Computed values

r²SCAN predicts that Cs3RhF6 (C2/m, #12) (under uniaxial strain of -2% in the [010] direction) (remark: doubtful) has a mean electron mass of 2.37 m_e.

SevenNet-0 (machine-learned potential) predicts that Hf2InO (P63/mmc, #194) (remark: doubtful: it relaxed to a cell whose proportions differ from the given one's by over 8%) has a bulk modulus of 164 GPa.

LDA gives TiWMn (I4mm, #107) a density of states within about 0.2 eV of the Fermi level of 0.450 states/eV per atom and a mean Fermi velocity of 5.235 10⁵ m/s.

PET-MAD-S 1.6+D3(BJ) (machine-learned potential) predicts that Ag5FBr4 (I4/mmm) has a volume of 23.2 Å³/atom.

HSE gives Pb5SnZnSe7 (R3m, #160) (under uniaxial strain of +2% in the [0001] direction) a calculated smallest direct gap of 0.989 eV.

GGA-PBEsol predicts that CsCrTe2 (R3m, #160) (at a pressure of 1 GPa) has a largest spin moment on one atom of 3.053 μB, a magnetocrystalline anisotropy (positive for an easy axis) of 0.071 meV/atom, a magnetocrystalline anisotropy per volume (positive for an easy axis) of 0.373 MJ/m³ and an orbital moment of the most magnetic element of 0.038 μB.

GGA-PBEsol gives CdSc2Zr (P4/mmm, #123) (biaxially strained by +1.5% in the (001) plane) a volume of 22.1 Å³/atom.

r2SCAN+rVV10 predicts that Sn2PtTe6 (P-3m1, #164) has a bulk modulus of 34 GPa.

HSE predicts that CaCoF5 (Immm, #71) has a largest spin moment on one atom of 3.303 μB.

HSE gives Mg3WN4 (C2/m, #12) (biaxially strained by +1% in the (001) plane) a calculated band gap of 3.13 eV.

M06-SX predicts that pyrite-type platinum dioxide has a calculated smallest direct gap of 2.356 eV and a hole mass (harmonic mean over directions) of 1.857 m_e.

PBEsol+DMFT predicts that CuNiO2 (R-3m, #166) (using the CuFeO2 cell parameters) (remark: doubtful: a control may not isolate what it is meant to, or may not be quite as described) has a largest lasting moment of a d shell in the paramagnet of 1.412 μB, a largest instantaneous moment of a d shell of 1.669 μB and a mass enhancement of the quasiparticles of 3.738.

GGA-PBEsol predicts that Cs4Rb4ZnHgBi4 (C2/m, #12) (at a pressure of 1 GPa) has a mean electron mass of 0.23 m_e.

r²SCAN predicts that BeMg3S2Se2 (R3m, #160) (biaxially strained by -1.5% in the (10-10) plane) has a volume of 22.1 Å³/atom.

rev-vdW-DF2 predicts that CuIrI6 (C2/m, #12) has a mean distance from the I site to its first shell of neighbours of 2.655 Å.

PBEsol+DMFT gives B19 TiPd (Pmma) a largest lasting moment of a d shell in the paramagnet of 0.325 μB, a largest instantaneous moment of a d shell of 1.679 μB and a mass enhancement of the quasiparticles of 1.285.

r²SCAN gives BeHg4Te5 (I-4, #82) (ε_biax = +2.4% in the (001) plane, all other strains zero) a mean distance to the nearest neighbour of 2.693 Å, a shortest distance from Te to its first shell of neighbours of 2.514 Å and a longest distance from Te to its first shell of neighbours of 2.873 Å.

mBEEF predicts that Ni2PtAl3 (P3m1, #156) has an energy of formation of -0.43 eV/atom.

rev-vdW-DF2 predicts that TiNbGa2As2 (P4mm, #99) has a calculated band gap of 0.00 eV.

HSE predicts that InGaS3 (P61, #169) has a calculated smallest direct gap of 3.249 eV. In the lab, InGaS3 (P61) shows a band gap of 2.73 eV (imaging spectroscopic ellipsometry).

WC gives MoCo (Pm-3m, #221) (using the TiCo cell parameters) a density of states within about 0.2 eV of the Fermi level of 1.634 states/eV per atom, a mean Fermi velocity of 3.121 10⁵ m/s, a spin polarisation near the Fermi level of -27.41 % and a largest spin moment on one atom of 1.488 μB.

GFN1-xTB (tight binding) gives Ga4AlBAs6 (P3m1, #156) (biaxially strained by +2% in the (11-20) plane) a volume of 22.3 Å³/atom.

MACE-MPA-0 (machine-learned potential) gives MgCdZn4O6 (P3, #143) (biaxially strained by -1.5% in the (0001) plane) an energy relative to the unstrained cell of 3.301 meV/atom and a mean in-plane stress, positive in tension of -2.765 GPa.

HSE gives CdGeMg2O4 (Pmm2, #25) a calculated band gap of 0.70 eV.